Computed values

Q: What does MACE-MPA-0 (machine-learned potential) give for ScTi2N2 in Immm?
A: The lowest optical phonon at the zone centre (negative if imaginary) is 168.9 cm⁻¹.

Q: What does DFT (PBEsol) give for YGaAl2N4 in Pmm2 (+1.2% uniaxial strain along [010])?
A: The lowest optical phonon at the zone centre (negative if imaginary) is 130.2 cm⁻¹, the mean electronic relative permittivity is 5.992 and the long-wavelength refractive index (mean over directions) is 2.448.

Q: What does DFT (PBEsol) give for Rb₂MgC₂O₆ in R3̄m?
A: The lowest optical phonon at the zone centre (negative if imaginary) is 72.74 cm⁻¹, the mean electronic relative permittivity is 2.672, the long-wavelength refractive index (mean over directions) is 1.635 and the birefringence (extraordinary less ordinary index) is -0.170.

Task: estimate the PBE0 result for InAl₃Sb₄ in P3m1 (+1% (112̄0) biaxial strain).
Answer: lowest optical phonon at the zone centre (negative if imaginary) 36.52 cm⁻¹

Task: estimate the DFT (PBEsol) result for Pb₃ZnSe₃Te in R3m (remark: doubtful: this method may have relaxed the cell to another structure than the given one).
Answer: lowest optical phonon at the zone centre (negative if imaginary) 32.77 cm⁻¹

Q: What does DFT (PBEsol) give for InGa₄N₃As₂ in R3m?
A: The lowest optical phonon at the zone centre (negative if imaginary) is 37.94 cm⁻¹.

Task: estimate the PET-OMat-S+D3(BJ) (machine-learned potential) result for Hg₄SSeTe₂ in I4̄2m.
Answer: lowest optical phonon at the zone centre (negative if imaginary) 10.56 cm⁻¹

Q: What does PET-OMat-S (machine-learned potential) give for SrYAu₂Ga₂ in P3̄m1?
A: The lowest optical phonon at the zone centre (negative if imaginary) is 61.86 cm⁻¹.

Q: What does PET-OMat-S (machine-learned potential) give for epsilon-Ti₂N (ε_[110] = -1.5%, uniaxial)?
A: The lowest optical phonon at the zone centre (negative if imaginary) is -148.8 cm⁻¹.

Q: What does HSE06 hybrid DFT give for CdCN₂ in I4̄2d ((100)-plane biaxial strain: +1.5%, cell clamped out of plane)?
A: The lowest optical phonon at the zone centre (negative if imaginary) is 38.66 cm⁻¹.

Q: What does PET-OMat-S (machine-learned potential) give for Rb₂NaLiS₂ in P4̄m2 (lattice parameters set to K₂NaLiS₂ values)?
A: The lowest optical phonon at the zone centre (negative if imaginary) is 69.10 cm⁻¹.

Q: What does r2SCAN meta-GGA give for AgAlSe₂ in P4̄m2 (+0.75% (001) biaxial strain)?
A: The lowest optical phonon at the zone centre (negative if imaginary) is 48.57 cm⁻¹, the mean lattice thermal conductivity at 300 K is 1.769 W/(m K), the lattice thermal conductivity across the c axis at 300 K is 2.131 W/(m K), the lattice thermal conductivity along the c axis at 300 K is 1.045 W/(m K) and the mean lattice thermal conductivity at 300 K with a single isotope of each element is 1.778 W/(m K).

When unstrained PtGa2 (Fm-3m) is measured, the resistivity is 19.05 μΩ cm (single crystal, 293 K, four-probe).
Task: estimate the DFT (PBEsol) result for CaF2-type PtGa₂ (ε_[001] = +1%, uniaxial).
Answer: lowest optical phonon at the zone centre (negative if imaginary) 165.3 cm⁻¹, resistivity from phonons at 300 K (in the basal plane) 11.48 μΩ cm, resistivity from phonons at 300 K (along c) 10.92 μΩ cm, electron-phonon coupling constant λ 0.673 and electrons' mean free path at 300 K 7.644 nm

Q: What does r2SCAN meta-GGA give for InAl₃N₃P in Amm2 (lattice parameters set to GaAl₃N₃P values)?
A: The lowest optical phonon at the zone centre (negative if imaginary) is 12.27 cm⁻¹.

Q: What does HSE06 hybrid DFT give for CsLiCdO₂ in C2/m?
A: The lowest optical phonon at the zone centre (negative if imaginary) is 24.98 cm⁻¹.

Task: estimate the DFT (PBEsol) result for Co₃Ga₂B₂ in Cmmm.
Answer: lowest optical phonon at the zone centre (negative if imaginary) 76.46 cm⁻¹